When BiCdO2Cl [P4mm, tetragonal] is calculated with r2SCAN+rVV10, the density is 6.46 g/cm³ and the cohesive energy is 3.58 eV/atom.

We ran HSE on NaRaBiTe3 [Cmcm] and found that its calculated least direct gap is 1.26 eV and its calculated band gap with spin-orbit coupling is 0.35 eV.

We ran r²SCAN on HfRu2Ta3O12 [Cmm2, orthorhombic] and found that its largest atomic moment is 0.49 μB, its magnetisation is 0.06 T, its size of the spin polarisation at Fermi level is 100 % and its lead of parallel spins over the best other order is 8 meV per magnetic atom.

When TlIn2O4 [Fd-3m, cubic] is calculated with r²SCAN, the net moment is 0.00 μB per atom.

When a neutral Sr monovacancy in SrCe2O4 [R-3m, rhombohedral] is calculated with r²SCAN, the change of the net moment by a vacancy is 0.52 μB.

We ran r²SCAN on epsilon-Ti2N and found that its shear modulus is 123 GPa and its Young's modulus is 309 GPa.

When Na2As7Te12(001) surface [C2/m, monoclinic] is calculated with r²SCAN, the work function is 5.22 eV.

We ran HSE on TmAgSe2 [Pnma, orthorhombic] (remark: without spin-orbit coupling) and found that its complexity factor of the holes in HSE06 is 4.0, its hole mass in HSE06, in the lightest direction is 0.56 mₑ, its hole mass in HSE06, in the heaviest direction is 1.04 mₑ, its least vertical distance from the holes' band to the next, near its edge, in HSE06 is 0.01 eV, its assured complexity factor of the holes in HSE06 is 4.0 and its assured density-of-states mass of the holes in HSE06 is 1.69 mₑ.

When a Se substitutional on Br in Cd3Te2Br2 [P-4m2, tetragonal] is calculated with the study of a defect (r2SCAN+rVV10, against HSE06's band edges), the defect's formation energy in mid-gap, under the growth that favours it is 0.83 eV.

We ran r²SCAN on Pb5HfSi4O15 [P1] and found that its volume is 16.4 Å³ per atom.

When CuSb6O8(SO4)2 [P-1, triclinic] is calculated with r2SCAN+U+rVV10, the volume is 14.5 Å³ per atom. In experiments on it, the volume is 14.58 Å³/atom (293 K, diffraction).

When Sr-åkermanite (Sr2MgSi2O7) [P-421m, tetragonal] is calculated with r²SCAN, the energy of formation is -3.25 eV per atom. As measured, Sr2MgSi2O7 (P-421m) has a formation enthalpy of -921.74 kcal/mol (298 K).

When the (001) surface of LuBiS3 [C2/m] is calculated with band alignment in G0W0 (on r2SCAN's bands), the ionisation energy by G0W0 at the most stable face is 7.57 eV and the electron affinity by G0W0 is 4.96 eV.

When KGaGeSe4 [I-4, tetragonal] is calculated with r2SCAN+rVV10, the density is 4.09 g/cm³ and the cohesive energy is 3.44 eV/atom. In the lab, KGaGeSe4 (monoclinic) shows a density of 4.136 g/cm³ (from X-ray cell).

When LaFe2Si2 [I4/mmm, tetragonal] is calculated with r²SCAN, the density is 5.94 g/cm³, the energy above competing phases is 26 meV/atom, the cohesive energy is 5.00 eV/atom and the states at Fermi level is 0.53 per eV per atom.

When La2Lu10Mg9Ga4Ge5Ta2O48 [I-4, tetragonal] is calculated with HSEsol, the volume is 11.6 Å³ per atom.